Formula  Space group  System  Functional  Remark  Result  measured
monoclinic NbWS4  P2/m  -  BEEF-vdW  -  formation energy -0.80 eV per atom  -
BaS2O6  R3  -  HSE06+D3(BJ)  -  bulk modulus 9 GPa  -
tetragonal Ti3Pd5  P4/mmm  -  HSE12s  -  calculated band gap 0.00 eV  -
trigonal Ta3Co2Cu  P-3m1  -  r²SCAN  -  density 14.10 g/cm³; mean distance to the nearest neighbour 2.545 Å; lattice constant a 4.321 Å; lattice constant c 5.274 Å; mean distance from the Ta site to its first shell of neighbours 2.845 Å  -
rhombohedral CdGa4Bi4Te  R3m  (11-20)-plane biaxial strain: +3%  r²SCAN  -  energy relative to the unstrained cell 14.83 meV/atom; mean in-plane stress, positive in tension 2.294 GPa  -
hexagonal GaTe  -  [11-20]–[1-100] shear strain: +5.4%  r²SCAN+D3(BJ)  without LO-TO splitting  highest zone-center phonon 288 cm⁻¹  GaTe (P63/mmc): highest zone-centre phonon = 287 cm⁻¹ (by Raman spectroscopy, on a film)
rhombohedral PtTe  R-3m  ε_[1-100] = -1.2%, uniaxial  LDA (VWN)  -  density of states within about 0.2 eV of the Fermi level 0.470 states/eV per atom; mean Fermi velocity 7.882 10⁵ m/s  -
rhombohedral CdBi2HfO6  R3  -  GGA-PBEsol  -  formation energy -1.88 eV per atom  -
tetragonal BaMg2Sb2  I4/mmm  using the BaMg2Bi2 cell parameters  r²SCAN  -  mean distance to the nearest neighbour 3.097 Å; mean distance from the Sb site to its 4 nearest neighbours 2.905 Å  -
orthorhombic In2BiSbS6  Pmn21  (100)-plane biaxial strain: +1.5%  evGW@r²SCAN  -  calculated smallest direct gap 2.808 eV  -
tetragonal InZr4Cu  P4/mmm  -  r²SCAN  -  calculated band gap 0.00 eV  -
Cu2CdGeSe2S2  P1  -  r²SCAN  -  density 5.171 g/cm³; mean distance to the nearest neighbour 2.340 Å; lattice constant a 5.544 Å; lattice constant b 5.547 Å; lattice constant c 6.785 Å; mean distance from Se to its 4 nearest neighbours 2.479 Å  -
rhombohedral GaBP2  R3m  (0001) in-plane biaxial strain of +3%, no out-of-plane cell relaxation  GW (G0W0@r²SCAN)  -  calculated band gap 1.60 eV  -
cubic Fr4ClBr3  Pm-3m  -  r²SCAN  -  lowest optical phonon at the zone centre (negative if imaginary) 17.87 cm⁻¹; mean electronic relative permittivity 2.493; long-wavelength refractive index (mean over directions) 1.579; birefringence (extraordinary less ordinary index) 0.000  -
orthorhombic BGaAl3As5  Imm2  -  r²SCAN  -  electron effective mass 0.20 electron masses  -
monoclinic InAl3P2Sb2  Cm  (001)-plane biaxial strain: -2%  LDA  -  calculated smallest direct gap 0.891 eV  -